DFT results

Within PET-OMAD-S (machine-learned potential), PbGe$_{8}$Si$_{3}$ (P3m1) (at 2 GPa) (remark: without LO-TO splitting) is found to have a maximum zone-center phonon frequency (no LO-TO splitting) of 390 cm-1.

antiperovskite Ca3SnO (Pm-3m) was studied in GAM (remark: doubtful), where its softest optical mode frequency at q = 0 (negative if unstable) equals 124.7 cm-1.

Within DFT (LDA), Mg2NbAu3 (P4/mmm) is found to have an average DOS within approximately ±0.4 eV of the Fermi level of 0.454 states/eV per atom.

Cd$_{2}$Mg$_{5}$Se$_{7}$ (R3m) was studied in mTASK, where its effective mass of electrons equals 0.27 m_0.

NbRu$_{5}$Al$_{4}$ (P4/mmm) was studied in DFT-r2SCAN, where its softest optical mode frequency at q = 0 (negative if unstable) equals 76.06 cm-1.

Ga5In3As8 (P3m1) was studied in DFT-PBEsol (remark: without LO-TO splitting), where its maximum zone-center phonon frequency (no LO-TO splitting) equals 260 cm-1.

Within DFT-HSE06, NbTiMo$_{4}$ (Cmmm) is found to have a calculated bandgap energy of 0.0 eV.

SrV$_{2}$O$_{6}$ (C2/m) was studied in PET-MAD-S 1.6 (machine-learned potential), where its atomic volume equals 13 Å3/atom. Experiment gives SrV2O6 (Pnma) a volume of 12.49 Å³/atom (diffraction).

SnPbS4 (P3m1) (2 + 2 superlattice) was studied in r2SCAN+rVV10, where its atomic volume equals 24 Å3/atom.

Ba$_{2}$SrCa$_{3}$As$_{6}$ (R32) was studied in PET-MAD-S 1.6+D3(BJ) (machine-learned potential), where its S-wave velocity of the polycrystalline material equals 2.406 km s⁻¹ and its θ$_{D}$ from the mean sound velocity equals 256.4 K.

Within rev-vdW-DF2, Ge$_{2}$C$_{3}$ (C2/m) is found to have a heat of formation of 1.0 eV/atom.

Within DFT-r2SCAN, CdCu$_{4}$ (I4/m) is found to have an average DOS within approximately ±0.2 eV of the Fermi level of 0.276 states/eV per atom.

fluorite-type PtSn$_{2}$ (+1.2% biaxial strain in the (110) plane) was studied in DFT-PBEsol, where its average DOS within approximately ±0.2 eV of the Fermi level equals 0.357 states/eV per atom, its mean Fermi speed equals 8.628 10⁵ m/s, its E$_{strained}$ − E$_{unstrained}$ equals 2.837 meV/atom and its average in-plane stress (tensile positive) equals 1.683 GPa.

tetragonal Cs1 P3 Zn4 (P4/mmm) (+1.2% strain applied along the [001] axis) was studied in DFT-r2SCAN, where its E$_{strained}$ − E$_{unstrained}$ equals 0.385 meV/atom and its uniaxial stress (+ tensile, − compressive) equals 0.683 GPa.

Within rSCAN, CaNi$_{2}$Si (R$\bar{3}$m) is found to have an atomic volume of 17 Å3/atom. As measured, CaNi2Si (P63/mmc) has a volume of 17.16 Å³/atom (diffraction).

Cd3In2O6 (R3m) was studied in DFT-r2SCAN, where its effective mass of electrons equals 0.12 m_0.

Rb$_{2}$ZnCdOSe$_{2}$ (Cm) was studied in DFT-HSE06, where its calculated bandgap energy equals 2.7 eV.

La$_{2}$Co$_{4}$Bi$_{3}$As (Amm2) was studied in DFT-r2SCAN, where its softest optical mode frequency at q = 0 (negative if unstable) equals 17.92 cm-1.

BaCaSr4In2O2 (I4/mmm) was studied in DFT-PBEsol, where its K$_{0}$ equals 42 GPa.

Within r2SCAN+rVV10, SnCSi6 (Pmm2) is found to have a heat of formation of 0.3 eV/atom.

Co$_{4}$ZrTaSi$_{4}$ (Cmmm) was studied in DFT-r2SCAN, where its heat of formation equals -0.6 eV/atom.

Within PET-OMAD-S (machine-learned potential), Ag2MgGeS2Se2 (Fmm2) is found to have an arithmetic mean of the Voigt and Reuss shear moduli of 13.63 GPa, a VRH-averaged elastic modulus E of 37.86 GPa, a Poisson's ratio from the Hill-averaged bulk and shear moduli of 0.389, a longitudinal sound velocity v$_{l}$ (polycrystalline) of 3.974 km s⁻¹, a S-wave velocity of the polycrystalline material of 1.697 km s⁻¹ and a θ$_{D}$ from the mean sound velocity of 199.5 K.

In4Bi3Sb (P-43m) was studied in PET-OMAD-S (machine-learned potential), where its atomic volume equals 37 Å3/atom.

Within DFT-HSE06, AuAgF$_{6}$ (R$\bar{3}$) (remark: doubtful: two programs disagree under PBEsol) is found to have a unit-cell parameter a of 5.773 angstrom. As measured, AuAgF6 (R-3) has a = 5.284, c = 15.045 Å (299 K, synchrotron powder XRD).